formula & symmetry & case & theory & remark & result & lab value \\
\hline
LuPdSi & P6$_3$/mmc & - & DFT-LDA & - & computed E$_{gap}$ 0.00 eV & - \\
SrCd & Pm-3m & - & GGA-PBEsol & - & unit cell dimension a 3.975 angstrom; calculated density 5.289 g cm⁻³; average nearest-neighbor distance 3.442 angstrom & a = 4.011 Å (CsCl type) \\
La$_3$Ni$_2$Au & P4/mmm & in the Y$_3$Ni$_2$Au lattice & HISS & - & computed E$_{gap}$ 0.00 eV & - \\
cubic calcium ferrate(IV) & Pm$\bar{3}$m & in the SrFeO$_3$ lattice & GGA-PBEsol & without LO-TO splitting & top zone-centre optical mode 543 1/cm & - \\
Cr$_2$AlB & P6$_3$/mmc & +1.6% [11$\bar{2}$0] uniaxial strain, lateral dimensions fixed & r²SCAN & - & wavenumber of the lowest-lying optical phonon at the Brillouin zone centre (negative if imaginary) 117.1 1/cm & - \\
ordered YSc$_{0.5}$Ga$_{0.5}$N$_2$ & R3m & - & GGA-PBEsol & - & cell volume per atom 12.3 Å³/atom & - \\
NaRb$_2$TlCl$_6$ & R$\bar{3}$ & - & r²SCAN & - & low-frequency dielectric constant 9.4 & - \\
ZrNbRuN3 & P6322 & - & DFT-LDA & - & computed E$_{gap}$ 0.00 eV & - \\
LaHgAsO & P4/nmm & - & DFT-LDA & - & cell volume per atom 19.6 Å³/atom & - \\
Hf$_2$Ta$_2$C$_3$ & I4/mmm & - & SevenNet-0 (machine-learned potential) & - & second-order elastic constant C$_{44}$ 68.66 GPa; Poisson's ratio (Voigt–Reuss–Hill average) 0.332; polycrystalline longitudinal sound velocity 5.263 km/s; S-wave velocity of the polycrystalline material 2.638 km/s; Θ$_D$ (elastic) 371.8 K & - \\
Be4Te3Se & Amm2 & +1% biaxial strain in the (010) plane & GFN1-xTB (tight binding) & - & cell volume per atom 21.8 Å³/atom & - \\
AgCu$_2$AsTe$_4$ & I$\bar{4}$2m & biaxial ε$_∥$ = +0.8%, (001) plane & r²SCAN & - & cell volume per atom 28.2 Å³/atom & - \\
GaAlN2 & Pmn21 & -4.5% biaxial strain in the (001) plane, other dimensions held & DD-RSH-CAM & - & computed E$_{gap}$ 5.46 eV & - \\
Zn$_4$BiTeSBr & I$\bar{4}$m2 & - & HSE & - & density of states N(E) averaged over approximately E$_F$ ± 0.2 eV 0.139 states/eV per atom & - \\
titanium trialuminide & Pmmm & - & SG4 & doubtful & average band velocity magnitude at E$_F$ 3.797 10⁵ m/s & - \\
Ti$_2$HfRh$_3$ & P4/mmm & - & r2SCAN+SOC & doubtful: it includes the strain energy of another functional's geometry & formation energy from the elements -0.83 eV/atom & - \\
ordered Cd$_{0.75}$Hg$_{0.25}$S$_{0.5}$Te$_{0.5}$ & P3m1 & -1% [0001] uniaxial strain & r²SCAN & - & wavenumber of the lowest-lying optical phonon at the Brillouin zone centre (negative if imaginary) 17.40 1/cm & - \\
barium orthovanadate & R$\bar{3}$m & at 12 gigapascals & B1WC & - & computed minimum direct band gap 5.576 eV & Ba3V2O8 (rhombohedral, R-3m) at ambient pressure: optical gap 4.0 eV (fundamental absorption boundary, optical absorption) \\
Pd$_4$Cu & Fmmm & - & optB88-vdW & - & density of states N(E) averaged over approximately E$_F$ ± 0.4 eV 1.418 states/eV per atom & - \\
ordered Sn$_{0.25}$Ge$_{0.75}$Se$_{0.5}$Te$_{0.5}$ & R3m & - & r2SCAN+rVV10 & - & formation energy from the elements -0.16 eV/atom & - \\
In$_4$N$_3$Sb & R3m & - & GGA-PBEsol & - & density of states N(E) averaged over approximately E$_F$ ± 0.2 eV 0.210 states/eV per atom & - \\
Li$_3$AgI$_4$ & I$\bar{4}$2m & - & PBEsol+D3(BJ) & - & conduction-band effective mass 0.31 mₑ & - \\
Y$_2$Zn$_2$NiPtGe$_4$ & C222 & - & GGA-PBEsol & - & polycrystalline longitudinal sound velocity 4.747 km/s; S-wave velocity of the polycrystalline material 2.523 km/s; Θ$_D$ (elastic) 326.4 K & - \\
ZrSnO$_4$ & I4$_1$md & - & MACE-MPA-0 (machine-learned potential) & - & cell volume per atom 13.1 Å³/atom & - \\
double perovskite cesium sodium indium chloride & - & fixed Cs2AgInCl6 cell & HSE & - & computed minimum direct band gap 4.547 eV & unstrained Cs2NaInCl6 (Fm-3m): optical gap 4.9 eV (powder, UV-vis absorption) \\
LiYS$_2$ & I4$_1$/amd & - & HSE & - & computed minimum direct band gap 2.943 eV & - \\
ordered MgCd$_{1.5}$Zn$_{0.5}$Sc & P$\bar{4}$m2 & - & HSE12s & - & cell volume per atom 20.6 Å³/atom & - \\
TaTi$_2$S$_5$Se & P3m1 & - & BEEF-vdW & doubtful: it relaxed to a cell whose proportions differ from the given one's by over 8% & cell volume per atom 21.6 Å³/atom & - \\
CoGa2Se4 & I-42m & -0.75% biaxial strain in the (001) plane & GGA-PBEsol & - & computed E$_{gap}$ 0.20 eV & - \\
MoPt$_2$ & Immm & - & DFT-LDA & - & computed E$_{gap}$ 0.00 eV & - \\
ZnLuGaSe$_2$STe & P1 & - & optB88-vdW & doubtful & direction-averaged hole mass m$_h$ (harmonic mean) 0.514 mₑ & - \\
WV$_3$N$_4$ & Pmm2 & - & r²SCAN & - & formation energy from the elements -1.14 eV/atom & - \\